Li2O (space group Pn-3m)
functional: PBE
V/N: 12.1 Å^3/atom
experiment: Li2O (Fm-3m): volume 8.19 Å³/atom (diffraction)

Li2Co3VO8 (space group R-3m)
functional: PBE+U
V/N: 9.5 Å^3/atom